DFT results

In experiments on unstrained BaF2 (Fm-3m), the smallest direct gap is 11.0 eV (far-UV reflectance). With PBE0, we obtain for cubic BaF2 (space group Fm-3m) (-1% biaxial strain in the (001) plane) a theoretical smallest direct gap of 9.809 eV. Calculations on AgSnCl3 (space group P1, No. 1) with HSE06 yield a theoretical smallest direct gap of 4.211 eV. Calculations on Sr3AsClBr2 (space group P4/mmm) with HSE06 yield a theoretical smallest direct gap of 2.318 eV, a hole mass (harmonic mean over directions) of 0.409 m_e, a shear modulus (Hill average) of 20.54 GPa, a Young's modulus (Hill average) of 50.70 GPa, an elastic constant C11 of 77.04 GPa and an elastic constant C12 of 10.52 GPa. Calculations on MgBiSbF12 (space group P1, No. 1) with HSE12 yield a theoretical smallest direct gap of 5.584 eV. Experiment gives Ga0.6Al0.4N (alloy, wurtzite, P63mc) a band gap of 4.22 eV (film, 295 K, optical transmission). Calculations on ordered Ga0.6Al0.4N (space group R3m, No. 160) with HSE06 yield a theoretical smallest direct gap of 3.773 eV. Calculations on BaSr2Ga4O9 (space group R32, No. 155) with revM06 yield a theoretical smallest direct gap of 5.957 eV. Calculations on Cs5H3F2 (space group C2/m, No. 12) ((001) biaxial strain, ε_∥ = +2.4%, ε_⊥ = 0) with HSE06 yield a theoretical smallest direct gap of 3.902 eV. Experiment gives unstrained Se (P3221) a smallest direct gap of 1.95 eV (at an unstated temperature). Calculations on selenium (Se) (space group P3_121, No. 152) (+2.25% [11-20]/[0001] shear strain) with r2SCAN+D3(BJ) yield a theoretical smallest direct gap of 1.236 eV.